{"formula": "potassium heptafluorotantalate (K₂TaF₇)", "sg": "#62", "xc": "r2SCAN", "volume per atom [A^3/atom]": 16.0, "measured": "K2TaF7 (P21/c): volume 15.84 Å³/atom (diffraction)"}
{"formula": "Mg₂BiSe", "sg": "#166", "xc": "r2SCAN", "volume per atom [A^3/atom]": 23.8}
{"formula": "Bi₄NiS₇", "sg": "#12", "xc": "r2SCAN", "volume per atom [A^3/atom]": 24.1}
{"formula": "WMo₂Al₈", "sg": "#12", "xc": "r2SCAN", "volume per atom [A^3/atom]": 14.9}
{"formula": "La₂PS", "sg": "#59", "xc": "r2SCAN+rVV10", "volume per atom [A^3/atom]": 26.5}
{"formula": "Mg₇SBr₁₂", "sg": "#148", "xc": "r2SCAN+rVV10", "volume per atom [A^3/atom]": 25.3}
{"formula": "Y8Ni2S", "sg": "C2/m", "xc": "r2SCAN", "volume per atom [A^3/atom]": 27.0}
{"formula": "PdPt₃Ga₂", "sg": "#26", "xc": "r2SCAN", "volume per atom [A^3/atom]": 14.8}
{"formula": "Cs₂Sc₂ZrS₆", "sg": "#12", "xc": "r2SCAN+rVV10", "volume per atom [A^3/atom]": 27.1}
{"formula": "La₂In₈Al", "sg": "#123", "xc": "r2SCAN", "volume per atom [A^3/atom]": 26.6}
{"formula": "Ti2VPtC", "sg": "P4/mmm", "xc": "r2SCAN", "volume per atom [A^3/atom]": 13.6}
{"formula": "MgGaSn₂", "sg": "#123", "xc": "r2SCAN", "volume per atom [A^3/atom]": 23.3}
{"formula": "TbAu₂Al₂", "sg": "#129", "xc": "r2SCAN", "volume per atom [A^3/atom]": 19.5}
{"formula": "Tl₂NbOCl₅", "sg": "#107", "xc": "r2SCAN+rVV10", "volume per atom [A^3/atom]": 25.3}
{"formula": "Fe₅Co₃", "sg": "#47", "xc": "r2SCAN", "volume per atom [A^3/atom]": 11.4}
{"formula": "BaSc₂Sb₂O", "sg": "#123", "xc": "r2SCAN+rVV10", "volume per atom [A^3/atom]": 24.8}
{"formula": "Lu6Mn23", "sg": "Fm-3m", "xc": "r2SCAN", "volume per atom [A^3/atom]": 17.0}
{"formula": "MgHfN₂", "sg": "#62", "xc": "r2SCAN", "volume per atom [A^3/atom]": 13.0}
{"formula": "CsSrSbBr6", "sg": "P312", "xc": "r2SCAN+rVV10", "volume per atom [A^3/atom]": 42.0}
{"formula": "CoRu₂B₂", "sg": "#127", "xc": "r2SCAN", "volume per atom [A^3/atom]": 9.6}
{"formula": "TlSmMo₂O₈", "sg": "#126", "xc": "r2SCAN", "volume per atom [A^3/atom]": 15.5}
{"formula": "La₂Pd₄P₃", "sg": "#119", "xc": "r2SCAN", "volume per atom [A^3/atom]": 18.9}
{"formula": "SrGa₂Ge₂", "sg": "#62", "xc": "r2SCAN", "volume per atom [A^3/atom]": 22.9}
{"formula": "RbAu", "sg": "Pm-3m", "xc": "r2SCAN", "volume per atom [A^3/atom]": 34.4, "measured": "volume 34.64 Å³/atom (diffraction)"}
{"formula": "ScZr₂NiCu₂In₃", "sg": "#38", "xc": "r2SCAN", "volume per atom [A^3/atom]": 18.1}
{"formula": "Fr₂CrI₆", "sg": "#225", "xc": "r2SCAN+U+rVV10", "volume per atom [A^3/atom]": 41.3}
{"formula": "Na₂LiCeBr₆", "sg": "#14", "xc": "r2SCAN+U", "volume per atom [A^3/atom]": 29.2}
{"formula": "RbMg₄Sb₃", "sg": "#123", "xc": "r2SCAN+rVV10", "volume per atom [A^3/atom]": 30.7}
{"formula": "Ca₂In₃Ge₂", "sg": "#65", "xc": "r2SCAN", "volume per atom [A^3/atom]": 25.3}
{"formula": "LaPdGa₃", "sg": "#119", "xc": "r2SCAN", "volume per atom [A^3/atom]": 19.7}
{"formula": "LiAcBe₂H₈", "sg": "#147", "xc": "r2SCAN", "volume per atom [A^3/atom]": 10.4}
{"formula": "LiAgSO4", "sg": "I-4", "xc": "r2SCAN", "volume per atom [A^3/atom]": 13.9}